Computed values

According to GGA-PBE, InGaP2 (space group Cm, No. 8) (under an applied pressure of 1.5 GPa) has a calculated smallest valence-to-conduction band gap at the same k-point of 1.241 eV. When InGaP2 (alloy, F-43m) at ambient pressure is measured, the band gap is 1.9 eV (295 K).

At the r²SCAN level, AgPO3 (space group R3m, No. 160) (remark: doubtful) shows a calculated band gap of 1.75 eV.

At the SevenNet-0 (machine-learned potential) level, Ca3Ru2O7 (space group I4/mmm, No. 139) shows an atomic volume of 12.7 Å^3/atom.

At the GGA-PBE level, bcc Ta (ε_biax = +1% in the (001) plane) shows a density of states within about 0.2 eV of the Fermi energy of 1.367 states/eV per atom, a mean magnitude of the group velocity on the Fermi surface of 5.799 10⁵ m/s, an elastic strain energy of 2.496 meV atom⁻¹ and an average in-plane stress (tensile positive) of 2.325 GPa.

At the LDA level, WTaCSi (space group R3m) shows a formation enthalpy of -0.18 eV/atom.

According to LDA, AgSnF6 (space group P-1, No. 2) has a unit cell dimension a of 4.890 Å, a b lattice parameter of 5.009 Å, a c lattice constant of 5.578 Å, a ρ of 5.293 g/cc, a shortest Ag–X distance (X in the first shell) of 2.078 Å and a longest center-to-vertex distance in the Ag coordination polyhedron of 2.079 Å. Measurements on it find a = 5.204, b = 5.253, c = 5.632 Å (powder, on the paper's own axes).

According to GGA-PBE, Ga2NP (space group P3m1) has a ρ of 4.744 g/cc, an average nearest-neighbor distance of 2.090 Å, a unit cell dimension a of 3.555 Å, a c lattice constant of 5.899 Å and an average Ga-site bond length (first coordination sphere) of 2.089 Å.

According to GGA-PBE, BaCdPF (space group P4/nmm, No. 129) has a mh* (harmonic average over directions) of 0.466 m0.

At the LDA level, WVSe2Te2 (space group P-6m2, No. 187) shows a density of states within about 0.2 eV of the Fermi energy of 0.431 states/eV per atom, a degree of spin polarisation around EF of -12.05 % and a largest local magnetic moment (spin contribution) of 0.683 Bohr magnetons.

At the WC level, InGaSb2 (space group P3m1) (-2% biaxial strain in the (0001) plane) shows an elastic strain energy of 8.141 meV atom⁻¹ and an average in-plane stress (tensile positive) of -2.117 GPa.

At the r²SCAN level, Hf2Sn2S7Te (space group Cm) (remark: doubtful: the gap is so narrow that the bands may be inverted) shows a mh* (harmonic average over directions) of 0.409 m0.

At the GFN1-xTB (tight binding) level, WMo3S8 (space group P-6m2, No. 187) (ε_biax = +1% in the (0001) plane, all other strains zero) (remark: doubtful: it relaxed to a cell whose proportions differ from the given one's by over 8%) shows a conduction-band effective mass of 0.84 m0.

At the GFN1-xTB (tight binding) level, Si3C (space group P3m1) (+2.4% biaxial strain in the (0001) plane, other dimensions held) shows a calculated band gap of 0.00 eV.

At the GGA-PBE level, V3CrO8 (space group C2/m, No. 12) (ε_biax = +3% in the (100) plane, all other strains zero) (remark: doubtful) shows an elastic strain energy of 25.32 meV atom⁻¹.

At the LDA level, MgHgS2 (space group R3m, No. 160) shows an atomic volume of 23.3 Å^3/atom.

According to r²SCAN, InAlN2 (space group P3m1, No. 156) has a conduction-band effective mass of 0.17 m0.